{"compound": "Y2VRh3", "space_group": "R-3m", "method": "PET-OMAD-S (machine-learned potential)", "volume [Å³ per atom]": 17.2}
{"compound": "SrScSb(100) surface", "space_group": "P4/nmm", "system": "9.0 Å slab", "method": "MGGAC", "ionization potential [eV]": 3.45}
{"compound": "Zr2FeSi2(010) surface", "space_group": "C2/m", "system": "3.9 Å slab", "method": "r²SCAN", "density of states within about 0.2 eV of the Fermi level [states/eV per atom]": 0.933}
{"compound": "silver indium telluride (AgInTe2)", "space_group": "I-42d", "system": "Fe_Ag defect, site fraction 1/8", "measured": "undoped AgInTe2 (I-42d): band gap 0.96 eV", "method": "r2SCAN+rVV10", "calculated widest gap near the Fermi level [eV]": 0.216, "calculated gap between filled and empty levels [eV]": 0.000}